Calculated properties

LDA (VWN) gives SnZrSe$_{4}$ in P2/m an average DOS within approximately ±0.2 eV of the Fermi level of 0.289 states/eV per atom.

r2SCAN+rVV10 gives SnHg$_{4}$S$_{5}$ in R$\bar{3}$m an average DOS within approximately ±0.2 eV of the Fermi level of 0.225 states/eV per atom.

PBEsol predicts that ordered In$_{0.6}$Ga$_{0.4}$As in P4/mmm (remark: doubtful) has an average DOS within approximately ±0.2 eV of the Fermi level of 0.387 states/eV per atom.

PBEsol predicts that HgGe$_{3}$C$_{2}$ in P3m1 (on the lattice of PbGe3C2) (remark: doubtful) has an average DOS within approximately ±0.2 eV of the Fermi level of 0.390 states/eV per atom.

PBEsol gives Ru$_{2}$CuAg$_{3}$ in Amm2 (+0.75% biaxial strain in the (001) plane) an average DOS within approximately ±0.2 eV of the Fermi level of 1.158 states/eV per atom, a maximum local spin moment of 0.000 μB, a strain energy per atom of 1.331 meV atom⁻¹ and a mean in-plane stress (negative in compression) of 2.056 GPa.

r2SCAN gives LiS$_{8}$ in Cm an average DOS within approximately ±0.2 eV of the Fermi level of 0.195 states/eV per atom.

LDA predicts that Te$_{3}$As$_{4}$ in R$\bar{3}$m (+1.2% biaxial strain in the (0001) plane) (remark: doubtful: the average over energy may be far from the value at the Fermi level itself, and can even change the other way) has an average DOS within approximately ±0.2 eV of the Fermi level of 0.077 states/eV per atom.

LDA predicts that Sc5SiTe4 in I4/m has an average DOS within approximately ±0.2 eV of the Fermi level of 0.628 states/eV per atom.

r2SCAN+rVV10 gives Re$_{2}$TiS$_{4}$Se$_{2}$ in P3m1 (at 1 GPa) an average DOS within approximately ±0.2 eV of the Fermi level of 0.556 states/eV per atom.

HSE06 predicts that CsCl-type iron monoaluminide (+1.5% shear strain between [001] and [110]) (remark: doubtful: the cells may be in different spin or electronic states, so their differences needn't come from the stated change) has an average DOS within approximately ±0.2 eV of the Fermi level of 0.160 states/eV per atom, a spin polarisation near the Fermi level of -21.82 % and a maximum local spin moment of 1.026 μB. In the lab, unstrained FeAl (Pm-3m) shows an ordered moment of 0 μB (for Fe).

MS1 gives Ca2Co2SiN in Immm an average DOS within approximately ±0.2 eV of the Fermi level of 0.477 states/eV per atom.

optB88-vdW gives Sn$_{2}$Te$_{3}$ in R$\bar{3}$m (-1.5% biaxial strain in the (0001) plane) an average DOS within approximately ±0.2 eV of the Fermi level of 0.499 states/eV per atom.

TM gives SnCe in Cmcm (on the lattice of CeGa) an average DOS within approximately ±0.2 eV of the Fermi level of 2.380 states/eV per atom, a Fermi velocity averaged over the Fermi surface of 0.959 10⁵ m/s, a spin polarisation near the Fermi level of 58.32 % and a maximum local spin moment of 0.553 μB.

r2SCAN predicts that Au$_{2}$VTa$_{3}$ in P1 has an average DOS within approximately ±0.2 eV of the Fermi level of 0.680 states/eV per atom.

optB88-vdW gives Mn$_{2}$TaP$_{2}$ in I4/mmm an average DOS within approximately ±0.2 eV of the Fermi level of 0.925 states/eV per atom.

r2SCAN gives Zn2Pb2AsP2Sb in P1 an average DOS within approximately ±0.2 eV of the Fermi level of 0.034 states/eV per atom.

r2SCAN+rVV10 predicts that Nb$_{2}$Se in P4/nmm has an average DOS within approximately ±0.2 eV of the Fermi level of 0.594 states/eV per atom.

vdW-DF-cx gives W$_{3}$Si$_{2}$ in P4/mbm (-1% biaxial strain in the (001) plane) (remark: doubtful) an average DOS within approximately ±0.2 eV of the Fermi level of 0.492 states/eV per atom.

PBEsol gives Ni$_{4}$YLaSi$_{4}$ in Cmmm an average DOS within approximately ±0.2 eV of the Fermi level of 0.697 states/eV per atom, a Voigt–Reuss–Hill shear modulus of 68.41 GPa, a Hill Young's modulus E$_{H}$ of 176.5 GPa, a VRH Poisson's ratio of 0.290, a longitudinal acoustic velocity (polycrystalline average) of 6.074 km/s and a shear sound speed (polycrystalline) of 3.302 km/s.

r2SCAN predicts that Zr2Ir3CuSi4 in P-4m2 (+3% biaxial strain in the (001) plane, other dimensions held) has an average DOS within approximately ±0.2 eV of the Fermi level of 0.418 states/eV per atom, a strain energy per atom of 32.25 meV atom⁻¹ and a mean in-plane stress (negative in compression) of 10.41 GPa.

HSE06 predicts that hcp aluminum in P6$_{3}$/mmc (at 5 GPa) has an average DOS within approximately ±0.2 eV of the Fermi level of 0.343 states/eV per atom and a Fermi velocity averaged over the Fermi surface of 16.90 10⁵ m/s.

PBEsol gives FeV$_{3}$ in Pm$\bar{3}$n (remark: doubtful) an average DOS within approximately ±0.2 eV of the Fermi level of 0.759 states/eV per atom.

PBEsol+SOC gives AgTmS2 in R-3m (on the lattice of KTmS2) an average DOS within approximately ±0.2 eV of the Fermi level of 2.118 states/eV per atom, a maximum local spin moment of 1.415 μB and a maximum magnitude of the site-projected orbital moment of 2.490 μB.

r2SCAN predicts that ordered Mg$_{0.5}$Zn$_{0.5}$La$_{2}$Ag in R$\bar{3}$m (+0.5% uniaxial strain along [0001]) has an average DOS within approximately ±0.2 eV of the Fermi level of 1.038 states/eV per atom, a strain energy per atom of 0.126 meV atom⁻¹ and a uniaxial stress (+ tensile, − compressive) of 0.320 GPa.

LDA gives SnNi$_{6}$Cr in P4/mmm (+2% uniaxial strain along [001], other dimensions held) an average DOS within approximately ±0.2 eV of the Fermi level of 0.949 states/eV per atom, a spin polarisation near the Fermi level of 61.89 % and a maximum local spin moment of 1.495 μB.

PBEsol predicts that rock-salt vanadium nitride (at 16 GPa) has an average DOS within approximately ±0.2 eV of the Fermi level of 0.741 states/eV per atom and a Fermi velocity averaged over the Fermi surface of 4.847 10⁵ m/s.

HSE06 predicts that Sc$_{3}$AsSeS in Imm2 (-0.5% biaxial strain in the (001) plane) has an average DOS within approximately ±0.2 eV of the Fermi level of 0.355 states/eV per atom.

LAK predicts that CuW$_{2}$ in P6$_{3}$/mmc has an average DOS within approximately ±0.2 eV of the Fermi level of 0.548 states/eV per atom.

BEEF-vdW gives PtCo$_{3}$Fe$_{3}$Mn in Pmm2 an average DOS within approximately ±0.2 eV of the Fermi level of 0.840 states/eV per atom, a spin polarisation near the Fermi level of -41.30 % and a maximum local spin moment of 2.949 μB.

r2SCAN predicts that rock-salt zinc selenide has an average DOS within approximately ±0.2 eV of the Fermi level of 0.274 states/eV per atom and a Fermi velocity averaged over the Fermi surface of 4.169 10⁵ m/s.

HSE06 gives WCr4Al in F-43m an average DOS within approximately ±0.2 eV of the Fermi level of 0.381 states/eV per atom.

LDA predicts that Ni$_{2}$ZrSb$_{2}$ in I4/mmm has an average DOS within approximately ±0.2 eV of the Fermi level of 0.508 states/eV per atom.